According to DFT (PBEsol), WAs2 (C2/m) (+2.4% biaxial strain in the (001) plane, other dimensions held) has a density of electronic states g(E) within roughly 0.2 eV on either side of the Fermi level of 0.440 states/eV per atom, a strain energy Es of 20.50 meV atom⁻¹ and an average in-plane stress (tensile positive) of 7.708 GPa.

At the DFT (r2SCAN) level, TiNiCu4Al2 (Pmmm) (-2% isotropic strain within the (010) plane) shows an a-axis length of 3.394 Å, a b-axis lattice constant of 5.446 Å, a lattice parameter c of 5.394 Å, a ρ_calc of 6.907 g cm⁻³, a mean NN distance of 2.541 Å and a shortest center-to-vertex distance in the Cu coordination polyhedron of 2.522 Å.

At the DFT-LDA level, Au2CdGeTe4 (Pmm2) (remark: doubtful: it includes the strain energy of another functional's geometry) shows an energy relative to the I-42m ordering of 18.03 meV atom⁻¹.

According to r2SCAN+D3(BJ), C2H6Mg (P21/c) (on the lattice of C2H6Zn) has a computed smallest direct gap of 3.200 eV.

At the hybrid DFT (HSE06) level, ordered SnS0.5Te0.5 (Amm2) shows a computed band gap of 0.39 eV.

At the hybrid DFT (HSE06) level, ordered GaP0.5As0.5 (Cm) (ε_biax = +3% in the (010) plane, all other strains zero) shows a computed smallest direct gap of 1.384 eV. In experiments on GaP0.5As0.5 (alloy, F-43m), the smallest direct gap is 2.04 eV (polycrystal, 1e+17 carriers per cm³, 300 K, electroreflectance).

At the DFT (PBEsol) level, TiRuAl2 (F-43m) (+0.75% isotropic strain within the (111) plane) shows a directionally averaged hole effective mass (harmonic mean) of 0.607 m0, a strain energy Es of 1.793 meV atom⁻¹ and an average in-plane stress (tensile positive) of 2.696 GPa.

At the DFT (r2SCAN) level, In5GaP4Sb2 (Pmm2) (-1.6% biaxial strain in the (010) plane) shows a longest center-to-vertex distance in the P coordination polyhedron of 2.571 Å and an out-of-plane strain ε⊥ for the (010) orientation of 1.139 %.

According to DFT (PBEsol), Pd2AuTe6 (P-31c) has a mean atomic volume of 24.3 Å³/atom.

According to SevenNet-0 (machine-learned potential), FePd7 (Fm-3m) (+2.25% biaxial strain in the (110) plane, other dimensions held) has a strain energy Es of 16.81 meV atom⁻¹ and an average in-plane stress (tensile positive) of 7.501 GPa.

According to WC, CaGa2Se2Te2 (Cccm) has a heat of formation of -0.82 eV per atom.

At the DFT (PBEsol) level, YNi2In (P63/mmc) shows a density of electronic states g(E) within roughly 0.2 eV on either side of the Fermi level of 0.675 states/eV per atom.

At the LAK level, C15 ZrMo2 (Fd-3m) shows a density of electronic states g(E) within roughly 0.2 eV on either side of the Fermi level of 0.508 states/eV per atom.

According to hybrid DFT (HSE06), Cs2CdSe2 (Ibam) has a ρ_calc of 4.529 g cm⁻³, a mean NN distance of 3.096 Å, an a-axis length of 7.684 Å, a b-axis lattice constant of 14.54 Å, a lattice parameter c of 7.040 Å and a mean bond length between the Se site and its 2 nearest neighbours of 2.701 Å.

According to hybrid DFT (HSE06), Ti4SnSe6Te4 (P3m1) has a density of electronic states g(E) within roughly 0.4 eV on either side of the Fermi level of 0.273 states/eV per atom.

At the rev-vdW-DF2 level, Al3B3N5Sb (Cm) shows a computed band gap of 0.00 eV.

At the DFT (PBEsol) level, AgCu8 (P-31m) ([1-100] axis strained uniaxially by +0.5%) (remark: doubtful: the k-mesh, or the interpolation on it, may be too coarse) shows a density of electronic states g(E) within roughly 0.2 eV on either side of the Fermi level of 0.266 states/eV per atom.

According to DFT (r2SCAN), Mg4CdHgS6 (P1) (fixed Mg4CdHgSe6 cell) (remark: doubtful) has a directionally averaged hole effective mass (harmonic mean) of 0.628 m0.

According to PET-OMat-S (machine-learned potential), Hf2Zr2C2SeS (P3m1) (P3m1 chemical order, 37% hetero-pairs) has an E − E(P-6m2 order, 32% unlike pairs) of 0.968 meV atom⁻¹.

At the GW (G0W0 from r2SCAN) level, PbSnO3 (R-3) shows a computed smallest direct gap of 4.581 eV. Experiment gives PbSnO3 (Fd-3m) a band gap of 2.8 eV (powder, UV-vis diffuse reflectance).

At the rev-vdW-DF2 level, SnPb7Se4Te4 (Pm) (-0.8% isotropic strain within the (010) plane) shows a strain energy Es of 1.122 meV atom⁻¹ and an average in-plane stress (tensile positive) of -0.703 GPa.

At the DFT (r2SCAN) level, Mn3AsCl2Br (Pm) (-0.5% isotropic strain within the (010) plane) shows a net spin moment of 2.11 μB per atom.

According to DFT (PBEsol), Fe4CoPdAu2 (I4/mmm) has a density of electronic states g(E) within roughly 0.2 eV on either side of the Fermi level of 0.772 states/eV per atom, a spin polarisation near the Fermi level of -59.56 % and a largest on-site spin moment of 2.739 Bohr magnetons.

According to r2SCAN+D3(BJ), Cu2VSeS3 (Cm) has a mean atomic volume of 20.8 Å³/atom.